Calculated properties

## Rb2LuGaBrCl5 (space group #1)
TM results
calculated bandgap energy: 3.53 eV

## Sc2SiGeO7 (space group Cm), -2.25% biaxial strain in the (001) plane
r2SCAN+D3(BJ)-ATM results
calculated Eg (direct): 5.301 eV

## Ca2PbSb2 (space group #71)
DFT-r2SCAN results
minimum optical phonon frequency ω_min at the Γ point (imaginary modes negative): 60.34 1/cm

## K2NaSb (space group #216)
DFT-PBEsol results
formation enthalpy: -0.41 eV atom⁻¹

## ZnAg (space group #141)
DFT-r2SCAN results
V/N: 15.6 Å3/atom
experiment: ZnAg (Pm-3m): volume = 15.72 Å³/atom (diffraction)

## Ag3PtCu2Al2 (space group #69)
PET-MAD-S 1.6 (machine-learned potential) results
compression modulus: 125 GPa

## Sc2MgSe4 (space group #160)
DFT-r2SCAN results
formation enthalpy: -1.67 eV atom⁻¹

## KSbS2 (space group #164)
HISS results
calculated bandgap energy: 1.45 eV
experiment: KSbS2 (C2/c): band gap = 1.67 eV (polycrystal, 300 K, database entry flagged as not calculated)